{"compound": "HfMoS2Te2", "space_group": "P-6m2", "method": "HSE06", "density of states within about 0.4 eV of the Fermi energy [states/eV per atom]": 0.391}
{"compound": "Bi2InSe4Cl", "space_group": "C2/m", "system": "neutral Se vacancy (next to 2 Bi and 1 In), 24-atom cell", "method": "GW (G0W0 from r²SCAN)", "remark": "doubtful", "theoretical largest E_g near the Fermi energy [eV]": 1.312, "theoretical E_LUMO − E_HOMO [eV]": 1.312}
{"compound": "MoPt3Ru3Ta", "space_group": "P-6m2", "system": "Cu(Pt), on 1 of 9 sublattice sites", "method": "r2SCAN", "cell parameter a [angstrom]": 5.532, "unit cell dimension c [angstrom]": 4.402, "avg. dopant–NN distance (12 neighbors) [angstrom]": 2.724, "change in cell volume per atom [%]": -0.762}
{"compound": "Ti2Co3Cu3", "space_group": "Fmmm", "method": "EAM (force field)", "remark": "doubtful: it relaxed to a cell whose proportions differ from the given one's by over 8%", "bulk modulus K [GPa]": 120}
{"compound": "ScIrAl2", "space_group": "Cmcm", "method": "PBEsol", "E_form [eV atom⁻¹]": -0.8}
{"compound": "PbRu2ZrO6", "space_group": "R3", "system": "neutral Zr vacancy, 40-atom cell", "method": "r2SCAN", "density of states within about 0.4 eV of the Fermi energy [states/eV per atom]": 0.321, "DOS spin polarization near E_F [%]": -71.77, "total magnetic moment per cell [μB]": 12, "maximum spin magnetic moment on a single atom [μB]": 1.002}
{"compound": "O4PtRb3", "space_group": "I4/mmm", "method": "r2SCAN", "cell parameter a [angstrom]": 6.554, "unit cell dimension c [angstrom]": 7.308}
{"compound": "Ca2MgO3", "space_group": "P-3m1", "system": "(11-20) surface, 9.7 Å film", "method": "LDA", "remark": "doubtful: it includes the strain energy of another functional's geometry", "surface energy [J/m^2]": 1.9}
{"compound": "AsGa5P2Sb2", "space_group": "Imm2", "method": "r²SCAN+rVV10", "theoretical lowest direct bandgap [eV]": 0.603}
{"compound": "GeO4Zr", "space_group": "I41/amd", "method": "SCAN", "V/N [Å³ per atom]": 12, "experiment": "GeO4Zr (I41/a): volume = 10.41 Å³/atom (diffraction)"}
{"compound": "Ge2SiSr5", "space_group": "I4/mcm", "method": "r2SCAN", "cell parameter a [angstrom]": 8.150, "unit cell dimension c [angstrom]": 15.76}
{"compound": "GeI2La2", "space_group": "R-3m", "system": "two-dimensional structure, 3-layer stack", "method": "LDA", "E_vac − E_CBM [eV]": 4.9}
{"compound": "CsLiMnTe2", "space_group": "I-4m2", "method": "r²SCAN+rVV10", "remark": "not the ground state", "maximum spin magnetic moment on a single atom [μB]": 4.539}
{"compound": "Co5Cu2 (11-20)", "space_group": "R-3m", "system": "d_slab = 3.7 Å", "method": "r2SCAN", "work function φ [eV]": 4.3}
{"compound": "MgSe3TeZn3 (11-20)", "space_group": "P3m1", "system": "d_slab = 10.3 Å", "method": "HISS", "theoretical lowest direct bandgap [eV]": 2.915}
{"compound": "Ba2H2Te (100)", "space_group": "I4/mmm", "system": "d_slab = 13.0 Å", "method": "r2SCAN", "surface energy [J/m^2]": 0.8}
{"compound": "CuMg6Pd2 (11-20)", "space_group": "P-3m1", "system": "d_slab = 4.6 Å", "method": "r2SCAN", "work function φ [eV]": 3.5}
{"compound": "Bi2SSb4Te8", "space_group": "P1", "method": "HSE06+D3(BJ)", "theoretical largest E_g near the Fermi energy [eV]": 0.506, "theoretical E_LUMO − E_HOMO [eV]": 0.506}
{"compound": "B3Ca4LaO10", "space_group": "Cm", "system": "Cl(O) (site 2 of 6), on 1 of 20 sublattice sites", "method": "r2SCAN", "substitutional energy [eV]": 5.0}
{"compound": "Sr3Al2Ge2", "system": "(010) film, about 7 Å thick, with In for the outermost Al", "method": "PBEsol", "average distance from each atom to its closest neighbor [angstrom]": 2.853, "vertical height h between the lowest and highest atoms [angstrom]": 5.722, "nearest-neighbour distance from a substitution site to the rest of the slab [angstrom]": 2.594}
{"compound": "BiGaNi5", "space_group": "P4/mmm", "system": "Sn(Bi), on 1 of 4 sublattice sites", "method": "PBEsol", "density of states within about 0.4 eV of the Fermi energy [states/eV per atom]": 0.795}
{"compound": "Ba3Zn11", "space_group": "Immm", "method": "PBEsol", "polycrystalline transverse sound velocity [km/s]": 1.667, "θ_D^el [K]": 202.2}
{"compound": "FeB-type GeZr (001)", "system": "d_slab = 5.4 Å", "method": "HSEsol", "work function φ [eV]": 4.1}
{"compound": "AgAlHg2Se4 (100)", "space_group": "I-42m", "system": "d_slab = 12.0 Å", "method": "PBEsol+D3", "remark": "doubtful: it includes the strain energy of another functional's geometry", "surface energy [J/m^2]": 0.6}
{"compound": "Ca5PdAu4", "space_group": "P4/mmm", "system": "(110) surface, 5.0 Å film", "method": "r2SCAN", "surface energy [J/m^2]": 0.7}
{"compound": "CFeY2Zn", "space_group": "P4/mmm", "system": "Y(Zn)⁰, periodic cell with 30 atoms", "method": "r2SCAN", "remark": "doubtful", "total magnetic moment per cell [μB]": 1.758}
{"compound": "Hf5N6Y", "space_group": "C2/m", "method": "PBEsol", "V/N [Å³ per atom]": 12}
{"compound": "Co2FeIn", "space_group": "Immm", "method": "r2SCAN", "density ρ [g/cm^3]": 9.136, "average distance from each atom to its closest neighbor [angstrom]": 2.572, "mean interatomic distance between indium and its 8 nearest neighbouring atoms [angstrom]": 2.573}
{"compound": "GaAl4Sb5", "space_group": "I-4m2", "system": "(100) surface, 6.5 Å film", "method": "PBEsol", "surface energy [J/m^2]": 0.6}
{"compound": "GeSi13", "space_group": "P1", "system": "Ge(Si)⁰ (site 7 of 7), periodic cell with 42 atoms", "method": "DD-PBE0", "theoretical largest E_g near the Fermi energy [eV]": 0.955, "theoretical E_LUMO − E_HOMO [eV]": 0.955}
{"compound": "BiInS", "system": "Se(S) in a sheet, on 1 of 12 sublattice sites", "method": "PBEsol+D3(BJ)", "remark": "doubtful: it includes the strain energy of another functional's geometry", "substitutional energy [eV]": 0.3}
{"compound": "Cu2FePt (100)", "space_group": "I-4m2", "system": "d_slab = 7.4 Å", "method": "HSE03", "remark": "doubtful: it includes the strain energy of another functional's geometry", "surface energy [J/m^2]": 1.6}